Calculated properties

tetragonal Li2ScGaS4 in I-4
functional: AM05
remark: without LO-TO splitting
highest phonon wavenumber at q = 0 (without LO–TO splitting): 362 cm⁻¹

epsilon-MoO3, -0.75% uniaxial strain along [001]
functional: DFT-HSE06
calculated Eg: 3.33 eV
lab value: unstrained MoO3 (orthorhombic alpha-MoO3, Pnma): band gap 3.2 eV

cubic YScAuAg in F-43m
functional: PET-OMat-S (machine-learned potential)
longitudinal sound speed in the polycrystalline material: 3.431 km s⁻¹
S-wave velocity of the polycrystalline material: 1.349 km s⁻¹
Debye characteristic temperature from elastic data: 162.8 K

tetragonal Mg5ZnO6 in P4/mmm, at 4.5 GPa
functional: r²SCAN0
calculated Eg^dir: 7.024 eV

tetragonal CdIn2SiN4 in I-42m, at 10 GPa
functional: DFT-PBEsol
average volume per atom: 12.8 Å^3/atom

Ba2ZnSeO6 in Fm-3m
functional: GAM
average volume per atom: 13.5 Å^3/atom

CaAgZnAl2 in Imm2
functional: PET-MAD-S 1.6 (machine-learned potential)
lowest optical phonon frequency at Γ (imaginary shown as negative): 88.72 cm⁻¹

tetragonal Li3NbO4 in I4/mmm, -1.5% biaxial strain in the (110) plane
functional: DFT (LDA)
strain energy Es: 3.797 meV/atom
⟨σ∥⟩ (tension positive): -4.169 GPa

Ni2Te in Cmcm, +0.5% biaxial strain in the (010) plane
functional: r²SCAN+rVV10
maximum first-shell bond length around tellurium: 2.480 Å
out-of-plane strain normal to (010): -0.572 %

MgIr2Ga in P4/mmm, -0.75% biaxial strain in the (100) plane
functional: DFT-PBEsol
remark: without LO-TO splitting
highest phonon wavenumber at q = 0 (without LO–TO splitting): 369 cm⁻¹

monoclinic CaGe4O9 in C2
functional: DFT-r2SCAN
static relative permittivity: 11.7

layered LiCoO2 in R-3m
functional: DFT (LDA)
calculated Eg^dir: 0.963 eV

orthorhombic La2AlSi2 in Immm
functional: HISS
mean density of states in a window of roughly ±0.2 eV centred on EF: 0.467 states/eV per atom
G_VRH: 56.87 GPa
Young's modulus (Voigt–Reuss–Hill average): 137.3 GPa
Voigt-Reuss-Hill Poisson ratio ν_VRH: 0.207
longitudinal sound speed in the polycrystalline material: 5.476 km s⁻¹
S-wave velocity of the polycrystalline material: 3.329 km s⁻¹

CsCl-type MgLa
functional: DFT-PBEsol
average volume per atom: 29.8 Å^3/atom
lab value: volume 31.17 Å³/atom (diffraction)

rhombohedral Sc2SiTe in R-3m, -1% biaxial strain in the (10-10) plane
functional: DFT-PBEsol
average volume per atom: 21.9 Å^3/atom

Pd3Zn in Pm-3m
functional: DFT-PBEsol
average volume per atom: 14.2 Å^3/atom

cubic ZrNb3 in Fm-3m
functional: DFT-PBEsol
mean density of states in a window of roughly ±0.2 eV centred on EF: 1.669 states/eV per atom
average vF: 4.499 10⁵ m/s
unscreened plasma energy averaged over polarisation directions: 7.970 eV
⟨ρλ⟩ (orientational average): 4.113 10⁻¹⁶ Ω m²

ScVO4 in P2/c, at 12 GPa
functional: DFT-PBEsol
lowest optical phonon frequency at Γ (imaginary shown as negative): 170.8 cm⁻¹
mean electronic dielectric constant ε∞: 6.880
directionally averaged long-wavelength refractive index: 2.623

Zr6CuIn in Pm-3
functional: PET-MAD-S 1.6 (machine-learned potential)
lowest optical phonon frequency at Γ (imaginary shown as negative): 91.70 cm⁻¹

orthorhombic CaTlAlS4 in Cmcm
functional: DFT-HSE06
calculated Eg^dir: 1.663 eV

cubic In4BiP3 in P-43m
functional: PET-OMAD-S (machine-learned potential)
enthalpy of formation: -0.08 eV/atom

monoclinic WMo5 in C2/m
functional: DFT-r2SCAN
mean density of states in a window of roughly ±0.2 eV centred on EF: 0.531 states/eV per atom

CaRhSn5 in P4/mmm
functional: DFT-HSE06
mean density of states in a window of roughly ±0.2 eV centred on EF: 0.324 states/eV per atom
G_VRH: 29.42 GPa
Young's modulus (Voigt–Reuss–Hill average): 76.96 GPa
second-order elastic constant C11: 103.5 GPa
second-order elastic constant C12: 56.16 GPa
second-order elastic constant C13: 45.63 GPa

tetragonal Zr4TiIn in P4/mmm
functional: DFT-PBEsol
bulk modulus: 101 GPa

hexagonal Rb2Zn2PAs in P-6m2
functional: MS2
enthalpy of formation: -0.40 eV/atom

ZnGe2 in Fm-3m
functional: DFT-r2SCAN
average volume per atom: 19.1 Å^3/atom

monoclinic ZnMoO4 in P2/c, +3% uniaxial strain along [001], other dimensions held
functional: DFT-PBEsol
lowest optical phonon frequency at Γ (imaginary shown as negative): 74.38 cm⁻¹

W3MoC4 in Pmm2
functional: PET-OMat-S (machine-learned potential)
remark: without LO-TO splitting
highest phonon wavenumber at q = 0 (without LO–TO splitting): 753 cm⁻¹

monoclinic In2Te3 in P2_1/m, on the lattice of Sc2Te3
functional: revTPSS
calculated Eg: 0.00 eV
lab value: unstrained In2Te3 (F-43m): band gap 1.2 eV

orthorhombic V in Fddd
functional: rev-vdW-DF2
mean density of states in a window of roughly ±0.2 eV centred on EF: 1.326 states/eV per atom
average vF: 3.956 10⁵ m/s

trigonal LaZrPt2Ge2 in P-3m1
functional: MS-B86bl
average volume per atom: 19.9 Å^3/atom

monoclinic Al3GaN3P in Cm
functional: DFT-r2SCAN
enthalpy of formation: -0.92 eV/atom